gurimite (barium orthovanadate), 4 GPa by r2SCAN meta-GGA → volume per atom 15 Å3/atom [observed: Ba3V2O8 (R-3m) at ambient pressure: volume 15.79 Å³/atom (diffraction)]
Mg$_{3}$GeSe$_{4}$ [#121] by DFT (PBEsol) → volume per atom 27 Å3/atom